Computed values

Task: estimate the DFT-PBEsol result for beta-Ge3N4 in P6_3/m, No. 176 (-1.2% (0001) biaxial strain).
Answer: a-axis length 7.960 Å, c lattice constant 3.103 Å, volumetric mass density 5.343 g/cm³, average nearest-neighbor distance ⟨d_NN⟩ 1.826 Å, shortest N–X distance (X in the first shell) 1.820 Å and maximum distance from N to its first-shell neighbors 1.837 Å
Measurements on unstrained Ge3N4 (hexagonal) find a density of 5.25 g/cm³ (powder, 298 K). Measurements on unstrained Ge3N4 (β, P63/m) find a = 8.038, c = 3.074 Å.

Task: estimate the rigid-ion Morse (force field) result for Mg2ZnO3 in P-3m1, No. 164 (uniaxial strain ε = -3% along [0001]).
Answer: strain energy 7.180 meV per atom and stress along the uniaxial loading direction (positive for tension) -8.024 GPa

Q: What does DFT-PBE give for ScMnNi4In2 in R-3m, No. 166 (-0.75% (0001) biaxial strain)?
A: The volume per atom is 14.6 Å^3/atom.

Q: What does DFT-r2SCAN give for Mg3HgS2Se2 in Cm?
A: The volume per atom is 25.1 Å^3/atom.

Q: What does DFT-PBEsol give for SrAl2PbO6 in P4/mmm (at 8 GPa)?
A: The a-axis length is 3.726 Å, the c lattice constant is 7.387 Å, the volumetric mass density is 7.200 g/cm³, the average nearest-neighbor distance ⟨d_NN⟩ is 2.005 Å, the shortest Pb–X distance (X in the first shell) is 2.575 Å and the maximum distance from Pb to its first-shell neighbors is 2.635 Å.

Q: What does DFT (LDA) give for CrMoC2 in R-3m (-1% biaxial strain in the (0001) plane)?
A: The theoretical E_g is 0.00 eV.

Task: estimate the DFT-PBEsol result for Li2VSe2 in P-4m2, No. 115 ([001]–[100] shear strain: +2.25%).
Answer: net spin moment 0.60 μ_B/atom

Task: estimate the GW (G0W0@PBE) result for orthorhombic BaTiO3 (uniaxial strain ε = +1% along [010]).
Answer: theoretical E_g 4.15 eV
When unstrained BaTiO3 (P4mm) is measured, the band gap is 3.55 eV (polycrystal, optical band gap).

Task: estimate the DFT-HSE06 result for Rb2ScAgCl6 in P4/mmm, No. 123.
Answer: theoretical E_g 3.17 eV

Task: estimate the DFT (LDA) result for PbZrSe3 in R3m, No. 160.
Answer: heat of formation -0.96 eV/atom

Q: What does DFT-PBEsol give for AlInNSb in Pmm2, No. 25?
A: The volume per atom is 20.4 Å^3/atom.

Task: estimate the SevenNet-l3i5 (machine-learned potential) result for VSiC2 in P6_3mc, No. 186.
Answer: heat of formation 0.02 eV/atom

Q: What does PET-MAD-S 1.6 (machine-learned potential) give for MoRu in Amm2, No. 38?
A: The volume per atom is 14.7 Å^3/atom.

Q: What does MS2 give for CrFeHgZn in P4mm, No. 99 (at 4 gigapascals) (remark: not the ground state)?
A: The net spin moment is 1.38 μ_B/atom.

Q: What does DFT-PBE give for Pb2ZrTiO6 in P4/mmm, No. 123?
A: The a-axis length is 5.749 Å, the c lattice constant is 4.107 Å, the volumetric mass density is 7.945 g/cm³, the average nearest-neighbor distance ⟨d_NN⟩ is 2.174 Å, the shortest Ti–X distance (X in the first shell) is 1.966 Å and the maximum distance from Ti to its first-shell neighbors is 2.054 Å.

Q: What does DFT-PBEsol give for Ti3SnO8 in C2/m (+2.4% biaxial strain in the (001) plane, other dimensions held)?
A: The theoretical minimum direct band gap is 1.620 eV.